Crystal; Symmetry; Case; Theory; Remark; Result; experiment
CdGaSiN₃; No. 9; -; PBEsol; -; "hole mass (harmonic mean over directions) 1.017 m_e; median energy of the optical transitions 7.368 eV"; -
Sc₄P₃S; No. 65; -1.6% biaxial strain in the (100) plane; TM; -; density of states within about 0.2 eV of the Fermi level 0.210 states/eV per atom; -
In₃Al₂Sb₃As₂; No. 8; +2% biaxial strain in the (001) plane, other dimensions held; MACE-MPA-0 (machine-learned potential); -; "energy relative to the unstrained cell 7.835 meV/atom; mean in-plane stress, positive in tension 1.973 GPa"; -
As₂SO₅; No. 8; at 5 GPa; r2SCAN; -; volume 12.8 Å³ per atom; -
Ca₂CdO₃; No. 71; on the lattice of Ca2MgO3; r2SCAN; -; theoretical band gap 3.18 eV; -
Pd₃Ta₂S₈; No. 164; -; r2SCAN+SOC; doubtful: it includes the strain energy of another functional's geometry; formation energy -0.75 eV per atom; -
CoPt3Ni2V3; Imm2; -; PBEsol; -; formation energy 0.04 eV per atom; -
tetragonal caesium tin bromide; -; -1.5% biaxial strain in the (001) plane; M06-2X; -; theoretical band gap 3.45 eV; -
Mn3ZnC2; P63/mmc; spins ferromagnetic; HSE06; -; magnetic moment 1.45 μB per atom; -
iridium(IV) oxide; No. 166; -; rev-vdW-DF2; doubtful: the average over energy may be far from the value at the Fermi level itself, and can even change the other way; density of states within about 0.2 eV of the Fermi level 0.886 states/eV per atom; -
L12 LaPd₃; -; -; PBEsol; -; volume 17.9 Å³ per atom; volume = 18.85 Å³/atom (diffraction)
C₇H₁₁NO₅; No. 2; -2% uniaxial strain along [010]; HSE06+D3(BJ); doubtful: the cell may not be fully relaxed; energy relative to the unstrained cell 0.097 meV/atom; -
RuIrCu₂Al₂; No. 42; -; PBEsol; -; elastic Debye temperature 244.5 K; -
Ga2B5N6P; R3m; +1% biaxial strain in the (0001) plane; optPBE-vdW; -; theoretical band gap 0.17 eV; -
CdBe₂ZnS₄; No. 156; -; HSE06; -; formation energy -0.89 eV per atom; -
NiGaF₅; No. 71; on the lattice of ZnGaF5; r2SCANh; -; magnetic moment 0.29 μB per atom; -